{"compound": "rhombohedral sulfur", "space_group": "R-3m", "measured": "S (Fddd): volume 25.76 Å³/atom (298 K, diffraction)", "method": "rVV10", "average volume per atom [Å³/atom]": 23}
{"compound": "monoclinic AgLa3O6", "space_group": "P2/m", "method": "SevenNet-0+D3(BJ) (machine-learned potential)", "average volume per atom [Å³/atom]": 15}
{"compound": "CdHg7Te8", "space_group": "R3m", "method": "GGA-PBEsol", "average volume per atom [Å³/atom]": 35}
{"compound": "fcc neptunium dihydride", "method": "GGA-PBEsol", "remark": "not the ground state", "average volume per atom [Å³/atom]": 11}
{"compound": "Fe3Co2Ni7", "space_group": "C2", "system": "-1% biaxial strain in the (001) plane", "method": "PET-OMat-S (machine-learned potential)", "average volume per atom [Å³/atom]": 11}
{"compound": "hexagonal Ge4Rh6Y", "space_group": "P-6m2", "method": "r²SCAN", "average volume per atom [Å³/atom]": 15}
{"compound": "RuNiCu", "space_group": "Imm2", "system": "at 2.5 GPa", "method": "rev-vdW-DF2", "average volume per atom [Å³/atom]": 12}
{"compound": "orthorhombic Hf2MoN6Nb3", "space_group": "Amm2", "system": "-3% (001) biaxial strain", "method": "r²SCAN", "average volume per atom [Å³/atom]": 10}
{"compound": "monoclinic Al15Ge5La3O37", "space_group": "Cc", "method": "r²SCAN+D3(BJ)", "remark": "doubtful: the cell isn't fully relaxed", "average volume per atom [Å³/atom]": 10}
{"compound": "monoclinic CuS4W", "space_group": "P2/c", "system": "at p = 6 GPa", "method": "PET-MAD-S 1.6 (machine-learned potential)", "average volume per atom [Å³/atom]": 17}
{"compound": "triclinic Cs4SSeTe4Tl4", "space_group": "P-1", "method": "r²SCAN", "average volume per atom [Å³/atom]": 43}
{"compound": "trigonal HgPbS2", "space_group": "P3m1", "system": "at p = 2 GPa", "method": "GGA-PBEsol", "average volume per atom [Å³/atom]": 28}
{"compound": "trigonal Ag7Ga2", "space_group": "P-3m1", "system": "ε_[0001] = -1%, uniaxial", "method": "GGA-PBEsol", "average volume per atom [Å³/atom]": 16}
{"compound": "C3H5P3O8", "space_group": "Cmc21", "method": "SevenNet-l3i5+D3(BJ) (machine-learned potential)", "average volume per atom [Å³/atom]": 10}
{"compound": "HfZr3SiO10", "space_group": "R3m", "method": "SevenNet-0 (machine-learned potential)", "average volume per atom [Å³/atom]": 11}
{"compound": "Ca2CoO3", "space_group": "C2/m", "measured": "Ca2CoO3 (Cm): volume 19.71 Å³/atom (diffraction)", "method": "PET-OMat-S (machine-learned potential)", "remark": "not the ground state", "average volume per atom [Å³/atom]": 13}
{"compound": "tetragonal MnPd", "space_group": "P4/mmm", "measured": "volume 14.84 Å³/atom (diffraction)", "method": "r²SCAN+rVV10", "average volume per atom [Å³/atom]": 15}
{"compound": "orthorhombic Al5Co4Ru", "space_group": "Cmmm", "system": "-0.8% (001) biaxial strain", "method": "GGA-PBEsol", "average volume per atom [Å³/atom]": 12}
{"compound": "RhTi7", "space_group": "Fm-3m", "method": "rMS-RPBEl", "average volume per atom [Å³/atom]": 17}
{"compound": "tetragonal Al5Co4Mo", "space_group": "P4/mmm", "method": "optPBE-vdW", "average volume per atom [Å³/atom]": 12}
{"compound": "tetragonal Cu2Ga2La", "space_group": "P4/nmm", "method": "GGA-PBEsol", "average volume per atom [Å³/atom]": 18}
{"compound": "tetragonal AsCoRh2", "space_group": "I4/mmm", "method": "HSE", "average volume per atom [Å³/atom]": 13}
{"compound": "FeTi2Si2", "space_group": "Immm", "method": "GGA-PBEsol", "average volume per atom [Å³/atom]": 14}
{"compound": "tetragonal O10RhSi4", "space_group": "P4/ncc", "method": "rVV10", "average volume per atom [Å³/atom]": 14}